DFT results

Calculations on tin magnesium oxide (Sn$_{3}$MgO$_{4}$) (space group #38) with r2SCAN+rVV10 yield a ρ of 5.398 g cm⁻³, a mean nearest-neighbour (NN) spacing of 2.090 angstrom, a unit-cell parameter a of 3.830 angstrom, a lattice constant b of 7.488 angstrom, a lattice constant c of 9.535 angstrom and a mean distance between the magnesium site and the 4 closest atoms of 1.998 angstrom. Calculations on Al$_{3}$PAs$_{2}$ (space group #156) (P = 6 GPa) with r²SCAN yield a unit-cell parameter a of 3.880 angstrom, a lattice constant c of 9.507 angstrom, a ρ of 3.507 g cm⁻³, a mean nearest-neighbour (NN) spacing of 2.361 angstrom, a shortest bond length from P to its first coordination sphere of 2.324 angstrom and a maximum first-shell P–neighbour separation r$_{max}$ of 2.354 angstrom. With GFN1-xTB (tight binding), we obtain for zinc-blende BP (space group F-43m) (-1.6% uniaxial strain along [001]) a strain energy per atom of 2.493 meV per atom and a uniaxial normal stress (compression negative) of -4.166 GPa. With HISS, we obtain for iodine(III) chloride (space group #2) (P = 6 GPa) a computed E$_{g}$^dir of 3.089 eV. With DFT-LDA, we obtain for calcium gold phosphide (CaAu$_{2}$P) (space group #8) a volume of 20.8 Å^3/atom. With PET-MAD-S 1.6 (machine-learned potential), we obtain for SnSi3 (space group Pmm2) a max. Γ phonon freq. (computed cell) of 488.8 cm-1. Calculations on Nb3Ru (space group Fm-3m) (at 10 GPa) with r²SCAN (remark: without LO-TO splitting) yield a highest optical phonon frequency at Γ of 246 cm-1. With DFT-LDA, we obtain for A15 Ti$_{3}$Pd a volume of 15.1 Å^3/atom. With r²SCAN, we obtain for strontium calcium arsenide (SrCa$_{2}$As$_{2}$) (space group #164) (ε$_{biax}$ = +1.2% in the (0001) plane) a strain energy per atom of 2.036 meV per atom and a half-trace of the in-plane stress tensor (compression negative) of 0.875 GPa. Calculations on Y2Zn2Al4SiGe (space group Amm2) with GGA-PBEsol yield a formation energy of -0.40 eV per atom. With GGA-PBEsol, we obtain for cadmium silicon diphosphide chalcopyrite a volume of 20.9 Å^3/atom. With HSE, we obtain for chromium tungsten chloride (CrWCl$_{6}$) (space group #148) (remark: not the ground state) a net magnetic moment μ of 0.00 Bohr magnetons per atom. With LAK, we obtain for calcium copper germanide (CaCu$_{2}$Ge$_{2}$) (space group #139) a formation energy of -0.33 eV per atom. With PET-OMAD-S (machine-learned potential), we obtain for In$_{5}$AlSb$_{5}$As (space group #156) a volume of 32.6 Å^3/atom. With HSE, we obtain for intermetallic Hf$_{2}$PdAl$_{3}$ (space group #166) an electronic DOS in a window of about ±0.2 eV centered on the Fermi energy of 0.507 states/eV per atom. Calculations on RhO2F6 (space group P-1) (at 4 GPa) with r2SCAN+D3(BJ) (remark: without LO-TO splitting) yield a highest optical phonon frequency at Γ of 1668 cm-1. With r²SCAN, we obtain for intermetallic Hf$_{3}$PtZn$_{2}$ (space group #164) a ρ of 13.31 g cm⁻³, a mean nearest-neighbour (NN) spacing of 2.813 angstrom, a unit-cell parameter a of 4.680 angstrom, a lattice constant c of 5.667 angstrom and an average distance from the Hf site to its first coordination shell of 3.004 angstrom. With r²SCAN, we obtain for trigonal BaSi2 (space group P-3m1) a volume of 25.5 Å^3/atom. Experimentally, it has a volume of 25.20 Å³/atom (diffraction). With r²SCAN, we obtain for intermetallic WRh$_{3}$ (space group #194) a formation energy of -0.28 eV per atom. With MACE-MPA-0 (machine-learned potential), we obtain for Ti2SbS (space group R3m) a polycrystalline shear modulus in the Voigt-Reuss-Hill approximation of 46.55 GPa, a VRH-averaged elastic modulus E of 119.7 GPa, an elastic stiffness c11 of 136.0 GPa, an elastic stiffness c12 of 50.81 GPa, an elastic stiffness c13 of 80.06 GPa and an elastic stiffness c33 of 158.3 GPa. With HSE, we obtain for β-gallia (+2% (001) biaxial strain, out-of-plane dimension fixed) a computed E$_{g}$^dir of 3.828 eV. In experiments on unstrained Ga2O3 (β, monoclinic, C2/m), the smallest direct gap is 4.76 eV. With SOGGA, we obtain for Sr3Se2Te (space group P-3m1) an electron band mass of 0.35 mₑ. With r2SCAN+D3(BJ)-ATM+SOC, we obtain for BaSe3 (space group C2/m) (remark: doubtful: it includes the strain energy of another functional's geometry) a formation energy of -1.17 eV per atom. Calculations on MgBi2O6 (space group P-31m) with vdW-DF-C09 yield a formation energy of -1.25 eV per atom.